First-principles data

According to HSE06, tetragonal Ba3O7Pb2 (I4/mmm, #139) has a theoretical bandgap energy of 1.2 eV.
According to PBEsol, LiNi2Si (P63/mmc) has a calculated density of 5.326 g/cc, an average nearest-neighbour interatomic distance of 2.324 Å, an a-axis length of 3.853 Å, a length of lattice vector c of 7.394 Å and an average distance from the Li site to its 14 nearest neighbors of 2.685 Å.
According to r2SCAN, orthorhombic LaMg2 (Immm, #71) has a N(E) within ~0.4 eV of E_F of 0.775 states/eV per atom and a relative energy E_rel (reference: Cmcm structure) of -48.18 meV/atom.
According to HSE06, rhombohedral Ba2BiO6Ta (-2% biaxial strain in the (0001) plane) has a theoretical direct band gap of 3.706 eV. In experiments on Ba2BiO6Ta (R-3), the band gap is 3.2 eV (film, 40 nm, optical absorption).
According to PBE+D3(BJ), monoclinic Cl4CuSc (P2/m, #10) (remark: without LO-TO splitting) has a highest phonon wavenumber at q = 0 (without LO–TO splitting) of 327 cm⁻¹.
At the r2SCAN level, LaIrP (I41md) (-2.25% biaxial strain in the (110) plane) shows an a-axis length of 4.176 Å, a length of lattice vector c of 13.94 Å, a calculated density of 9.902 g/cc, an average nearest-neighbour interatomic distance of 2.599 Å, a minimum first-shell coordination distance d_min of Ir of 2.366 Å and a d_max from Ir to its first coordination shell of 2.370 Å. In experiments on unstrained LaIrP (I41md), a = 4.149, c = 14.278 Å (X-ray diffraction).
At the PET-MAD-S 1.6+D3(BJ) (machine-learned potential) level, orthorhombic silica (Ima2, #46) (-3.6% biaxial strain in the (001) plane) shows a strain-induced change in total energy of 15.80 meV/atom and an average of the two in-plane principal stresses (tension taken as positive) of -3.829 GPa.
At the revPBE+D3(BJ) level, a nanosheet of boron nitride shows an E_vac − E_VBM of 5.7 eV.
According to r²SCAN+rVV10, orthorhombic PtRu3 (Pmm2, #25) has a formation energy of 0.0 eV per atom.
According to PBE0@PBE, tetragonal Al2GaP3 (I-4m2, #119) (+2% biaxial strain in the (100) plane, other dimensions held) has a theoretical direct band gap of 3.194 eV.
At the PBE level, tetragonal AlBN2 (P-4m2, #115) (+1% biaxial strain in the (100) plane) (remark: doubtful) shows a harmonic mean of the directional hole effective masses of 0.724 m₀.
According to MACE-MPA-0 (machine-learned potential), rhombohedral GaN4ScY2 (R3m, #160) has an incompressibility of 173 GPa.
At the r2SCAN level, Pt2SSe3 (P3m1) (remark: doubtful: it includes the strain energy of another functional's geometry) shows a formation energy of -0.4 eV per atom.
At the PET-MAD-S 1.6 (machine-learned potential) level, Pb2CGe (Cm) shows a formation energy of 0.9 eV per atom.
According to PBEsol, Fe2PtCo (I4/mmm) has a net magnetization of 1.8 μB/atom.
According to PW91, TiPtZn2 (Fm-3m) (remark: doubtful) has a N(E) within ~0.2 eV of E_F of 0.621 states/eV per atom.